DFT results

| crystal | symmetry | system | method | remark | result | measured |
|---|---|---|---|---|---|---|
| AlGa4In3N8 | Pm, No. 6 | - | PET-OMat-S (machine-learned potential) | - | cell volume per atom 13.1 Å³ per atom | - |
| VOS | Cmmm, No. 65 | - | GGA-PBEsol | - | density ρ 4.279 g/cc; mean nearest-neighbour distance 2.047 Å; a 6.428 Å; unit-cell edge length b 8.300 Å; cell parameter along the c axis 2.880 Å; mean distance between the sulfur site and the 3 closest atoms 2.316 Å | - |
| GeC3 | P-6m2, No. 187 | - | PBE+D3(BJ) | doubtful | mean nearest-neighbour distance 1.707 Å; mean distance between the germanium site and the 3 closest atoms 1.707 Å | - |
| FePtNi6 | Cmcm | - | EAM (force field) | without LO-TO splitting | ω_max(Γ) 311 cm^-1 | - |
| MoS2 | - | 2D sheet | GGA-PBEsol | - | a 3.138 Å; mean nearest-neighbour distance 2.390 Å; geometric thickness (center to center of the outermost atoms) 3.116 Å | - |
| Mo4WZrN6 | P3m1, No. 156 | -1.2% [1-100] uniaxial strain | GGA-PBEsol | - | a 2.841 Å; cell parameter along the c axis 17.20 Å; density ρ 10.19 g/cc; mean nearest-neighbour distance 2.157 Å; minimum first-shell distance around Mo 2.131 Å; longest Mo–neighbour distance in the first coordination sphere 2.200 Å | - |
| In2CdAg2S5 | P3m1, No. 156 | - | PBE+D3(BJ) | - | cell volume per atom 25.5 Å³ per atom | - |
| hexagonal BN | - | - | PBE0@PBE | - | calculated VBM–CBM gap 5.56 eV | band gap = 6.1 eV (h-BN) |
| Ni3PdRu4Si4 | Pm, No. 6 | -0.5% [010] uniaxial strain | LAK | - | density of electronic states g(E) within roughly 0.4 eV on either side of the Fermi level 0.647 states/eV per atom | - |
| GeSe2 | Ibam, No. 72 | with the lattice vectors of SiSe2 | r2SCAN+rVV10 | - | electron band mass 0.44 m0 | - |
| La2GaAlO6 | C2/m | +0.5% biaxial strain in the (001) plane | DFT-LDA | doubtful | hole conductivity effective mass (directional harmonic mean) 1.488 m0 | - |
| AgAu2Sn | Pmm2 | - | DFT-LDA | - | cell volume per atom 17.8 Å³ per atom | - |
| MgZn3O4 | I-42m | +1.5% biaxial strain in the (001) plane | GGA-PBEsol | - | cell volume per atom 11.9 Å³ per atom | - |
| TaTiC2 | R-3m, No. 166 | - | PBEsol+SOC | - | density of electronic states g(E) within roughly 0.2 eV on either side of the Fermi level 0.299 states/eV per atom; Fermi-surface average of v_F 6.687 10⁵ m/s | - |
| FeMo2 | P-3m1 | P-3m1 order with 67% unlike pairs | GGA-PBEsol | - | ΔH_f 0.14 eV/atom | - |
| YLuO3 | P3m1, No. 156 | under biaxial strain of -1% in the (0001) plane | GGA-PBE | - | calculated E_g^dir 4.138 eV | - |
| Mn2Tl7RbO6 | C2/m, No. 12 | - | r²SCAN | - | highest spin moment of any atom 4.270 Bohr magnetons | - |
| cubic perovskite YAlO3 | Pm-3m | - | SevenNet-0 (machine-learned potential) | - | cell volume per atom 10.3 Å³ per atom | YAlO3 (P63/mmc): volume = 12.34 Å³/atom (diffraction) |
| InAl3N4 | Pm-3m, No. 221 | pressure: 9 GPa | GGA-PBE | doubtful | hole conductivity effective mass (directional harmonic mean) 0.411 m0 | - |
| Hg3SSe2 | I-4m2 | - | GGA-PBEsol | - | min. optical phonon freq. at Γ (imag. as negative) 19.77 cm^-1 | - |
| Co6Nb7 μ phase | - | under biaxial strain of +2% in the (0001) plane | GGA-PBEsol | - | a 5.013 Å; cell parameter along the c axis 25.36 Å; density ρ 9.062 g/cc; mean nearest-neighbour distance 2.521 Å; minimum first-shell distance around Nb 2.483 Å; longest Nb–neighbour distance in the first coordination sphere 3.165 Å | - |
| half-Heusler SnPtMn | F-43m, No. 216 | pressure: 12 GPa | r²SCAN | - | net magnetization 1.25 Bohr magnetons per atom | SnPtMn (C1b, F-43m) at ambient pressure: saturation moment per atom = 1.17 μB |
| ReMoO6 | P4/mmm | -1% biaxial strain in the (001) plane | DFT-LDA | - | cell volume per atom 12.9 Å³ per atom | - |
| In2NSe | R-3m, No. 166 | - | PBE+rVV10L | - | density of electronic states g(E) within roughly 0.2 eV on either side of the Fermi level 0.249 states/eV per atom; Fermi-surface average of v_F 9.352 10⁵ m/s | - |
| Pt2NbTe6 | C2/m, No. 12 | - | DFT-LDA | doubtful: it includes the strain energy of another functional's geometry | ΔH_f -0.24 eV/atom | - |
| Ge2N2O | Cmc21, No. 36 | - | HSE06@PBE | - | calculated VBM–CBM gap 4.00 eV | - |
| Zr3HfSe8 | Cmmm, No. 65 | - | GGA-PBEsol | - | density of electronic states g(E) within roughly 0.4 eV on either side of the Fermi level 0.592 states/eV per atom | - |
| Au2I3 | R-3c, No. 167 | pressure: 8 GPa | AM05 | - | cell volume per atom 26.2 Å³ per atom | - |
| B2 ZnNi | - | - | GGA-PBEsol | - | density ρ 9.005 g/cc; mean nearest-neighbour distance 2.459 Å; a 2.839 Å; mean distance between the nickel site and the 8 closest atoms 2.459 Å | a = 2.91 Å (CsCl type) |
| Ni2TiHfSi4 | Pm, No. 6 | - | MACE-MPA-0 (machine-learned potential) | - | modulus of rigidity (Hill average) 58.71 GPa; modulus of elasticity (Hill average) 154.3 GPa | - |
| V2Zr4HfN7 | Cm, No. 8 | under biaxial strain of +1% in the (001) plane | GGA-PBEsol | - | longest Hf–neighbour distance in the first coordination sphere 2.328 Å; (001) out-of-plane strain -0.625 % | - |
| TaSiC2 | P3m1 | P3m1 order with 25% unlike pairs | SevenNet-0 (machine-learned potential) | - | ΔH_f -0.16 eV/atom | - |